Calculated properties

When LaAgZnGa2 (space group I-4m2) is calculated with r²SCAN+D3(BJ)-ATM, the near-Fermi-level density of states (DOS, window half-width ≈ 0.2 eV) is 0.357 states/eV per atom.
When PdCd (space group P4/mmm) is calculated with HSE06 hybrid DFT, the volume is 17.1 A^3/atom. Measurements on it find a volume of 16.64 Å³/atom (diffraction).
When monoclinic Al$_{2}$Te$_{3}$ (space group Cc) (pressure: 1 GPa) is calculated with r2SCAN meta-GGA, the static ε$_{r}$ is 9.6.
When cubic In$_{2}$Ni (space group Fm-3m) is calculated with HISS (remark: doubtful), the near-Fermi-level density of states (DOS, window half-width ≈ 0.4 eV) is 0.295 states/eV per atom.
We ran r2SCAN meta-GGA on rhombohedral InCsBr$_{2}$ (space group R-3m) (remark: without LO-TO splitting) and found that its top zone-centre optical mode is 87 cm^-1.
We ran PET-OMAD-S (machine-learned potential) on Mg2GeO4 (space group Fd-3m) (+3.6% uniaxial strain along [001]) and found that its E(ε) − E(0) is 8.261 meV atom⁻¹ and its σ (uniaxial, tension positive) is 7.139 GPa.
When trigonal TlLiGeF$_{6}$ (space group P312) is calculated with r2SCAN meta-GGA (remark: without LO-TO splitting), the top zone-centre optical mode is 608 cm^-1.
When tetragonal ordered Ge$_{0.25}$Si$_{0.75}$C (space group P-4m2) (+3% axial strain along [001] at fixed cross-section) is calculated with r2SCAN meta-GGA, the E(ε) − E(0) is 11.61 meV atom⁻¹ and the σ (uniaxial, tension positive) is 11.49 GPa.
When rhombohedral GdKTe$_{2}$ (space group R-3m) (under uniaxial strain of +0.8% in the [0001] direction) is calculated with DFT (PBEsol), the mean lateral strain ε$_{lat}$ is -0.207 %.
When tetragonal RhSrGe$_{3}$ (space group I4mm) is calculated with SevenNet-0 (machine-learned potential) (remark: without LO-TO splitting), the top zone-centre optical mode is 205 cm^-1.
When trigonal NbHfSe$_{2}$Te$_{2}$ (space group P-3m1) is calculated with HSE06+D3(BJ), the volume is 23.5 A^3/atom.
When HfTi2MoN4 (space group P3m1) is calculated with MACE-MPA-0 (machine-learned potential), the minimum optical phonon frequency ω$_{min}$ at the Γ point (imaginary modes negative) is 95.15 cm^-1.
We ran PBEsol+DMFT on orthorhombic PtFe$_{2}$ (space group Cmmm) (using the Fe$_{2}$Co cell parameters) and found that its largest long-lived d-shell local moment in the paramagnetic state is 1.734 μ_B and its largest instantaneous d-shell moment m$_{inst}$ is 2.331 μ_B.
We ran revTPSS on La4Se3S (space group Pm-3m) (remark: doubtful: the k-mesh, or the interpolation on it, may be too coarse) and found that its near-Fermi-level density of states (DOS, window half-width ≈ 0.2 eV) is 0.513 states/eV per atom.
We ran PET-OMat-S (machine-learned potential) on rock-salt BaO (remark: without LO-TO splitting) and found that its top zone-centre optical mode is 95 cm^-1. Measurements on BaO (Fm-3m) find a highest zone-centre phonon of 146 cm⁻¹ (infrared TO mode).
We ran HSE06 hybrid DFT on tetragonal ordered MgSn$_{0.5}$Ge$_{0.5}$N$_{2}$ (space group I-4) and found that its computed VBM–CBM gap is 3.00 eV.